Calculated properties

Formula  Symmetry  Case  measured  Theory  Calculated smallest direct gap [eV]
rutile HfO2  P42/mnm  -  HfO2 (monoclinic, P21/c): smallest direct gap 5.61 eV (powder, 300 K, diffuse reflectance)  HSE06@PBE  5.838
W2Se3Te  P3m1  -3% uniaxial strain along [11-20], other dimensions held  -  rev-vdW-DF2  1.325
WZ gallium arsenide  -  -  GaAs (sphalerite, F-43m): band gap 1.42 eV (298 K)  HSE06  0.937
TeCrO₆  Pm, No. 6  -  -  LDA+U  1.415
cesium silver indium chloride double perovskite  -  P = 0.5 GPa  -  PBE0@PBE  3.126
Mo₃WSe₈  P6̄m2, No. 187  -0.5% strain applied along the [11̄00] axis  -  HSE06@PBE  2.011
aluminum antimonide (AlSb)  F4̄3m, No. 216  using the GaSb cell parameters  unstrained AlSb (F-43m): smallest direct gap 2.3 eV (300 K)  B3PW91  2.485
CuPt-ordered GaInP₂  -  +1% (0001) biaxial strain  unstrained Ga0.5In0.5P (CuPt-ordered, R3m): band gap 1.85 eV (298 K, ordered alloy, smallest gap observed)  LDA  0.545